Au1 La3 N3 (space group P4/mmm, #123), uniaxial [100] strain of +0.75% by SOGGA → cell volume per atom 18 Å3/atom
Cu1 Te2 Tl1 (space group P-4m2, #115) by DFT-r2SCAN → cell volume per atom 32 Å3/atom
Fr2AgCl6 (space group Fm-3m), at 6 GPa by DFT-PBEsol → cell volume per atom 24 Å3/atom
Al1 In2 Se4 (space group I-4, #82), +1.5% equibiaxial strain in (001) by DFT-r2SCAN → cell volume per atom 29 Å3/atom
Al4 N5 Sc1 (space group Immm, #71), -3.6% equibiaxial strain in (001) by DFT-r2SCAN → cell volume per atom 8 Å3/atom
Cu2 O5 Sc2 Se2 Sr3 (space group I4/mmm, #139) by SevenNet-l3i5 (machine-learned potential) → cell volume per atom 16 Å3/atom
La1 Ni1 O3 (space group Imma, #74), -3% equibiaxial strain in (001) by PET-OMat-S (machine-learned potential) → cell volume per atom 11 Å3/atom [experiment: unstrained La1 Ni1 O3 (R-3c): volume 11.25 Å³/atom (diffraction)]
ScTe (space group P63/mmc), +1.5% biaxial strain in the (10-10) plane by DFT-HSE06 → cell volume per atom 25 Å3/atom [experiment: unstrained ScTe (P63/mmc): volume 24.71 Å³/atom (293 K, diffraction)]
Cs1 K1 Mg1 Pb1 (space group Ama2, #40) by DFT-r2SCAN → cell volume per atom 45 Å3/atom
C4 Cl4 S3 (space group P-1, #2) by rVV10 → cell volume per atom 20 Å3/atom [experiment: volume 21.18 Å³/atom (180 K, diffraction)]
Mn1 Ni4 Pd2 Pt1 (space group P4/mmm, #123) by SevenNet-0 (machine-learned potential) → cell volume per atom 13 Å3/atom
C2 Se1 Sn1 Zr4 (space group P-6m2, #187), -1.5% equibiaxial strain in (0001) by DFT-HSE06 → cell volume per atom 17 Å3/atom
Cd4 S1 Se1 Te2 (space group Cmmm, #65) by PET-OMAD-S (machine-learned potential) → cell volume per atom 24 Å3/atom
brownmillerite-type Sr2In2O5, uniaxial [010] strain of -1% by DFT-HSE06 → cell volume per atom 16 Å3/atom [experiment: unstrained Sr2In2O5 (Ima2): volume 15.46 Å³/atom (diffraction)]
Cu8 Ge1 Sn1 (space group P422, #89), uniaxial [110] strain of +1% by PET-OMat-S (machine-learned potential) → cell volume per atom 15 Å3/atom
Cu1 In1 Se2 (space group R-3m, #166), -1.5% equibiaxial strain in (0001) by DFT-PBEsol → cell volume per atom 19 Å3/atom [experiment: unstrained Cu1 In1 Se2 (I-42d): volume 24.29 Å³/atom (diffraction)]
Ba2 Mo2 N1 O5 (space group P4/mmm, #123) by vdW-DF3-opt1 → cell volume per atom 13 Å3/atom
Rh5Cu2 (space group Immm), +2.4% uniaxial strain along [001] by DFT-r2SCAN → cell volume per atom 13 Å3/atom
B4 Ni2 Ta1 (space group Immm, #71) by DFT-PBEsol → cell volume per atom 8 Å3/atom
Pt1 Si1 (space group C2/m, #12) by DFT-HSE06 → cell volume per atom 16 Å3/atom [experiment: Pt1 Si1 (Pnma): volume 14.79 Å³/atom (diffraction)]
Ga10 La2 Ni1 (space group I4/mmm, #139), +2% equibiaxial strain in (100) by DFT-r2SCAN → cell volume per atom 19 Å3/atom
Co1 W1 (space group Pm-3m, #221) by DFT-r2SCAN (remark: not the ground state; doubtful) → cell volume per atom 13 Å3/atom
CuZnGa2 (space group Cmcm) by DFT-HSE06 → cell volume per atom 16 Å3/atom
Al1 As3 Ga2 (space group I-4m2, #119), -1.2% equibiaxial strain in (001) by MS2 → cell volume per atom 22 Å3/atom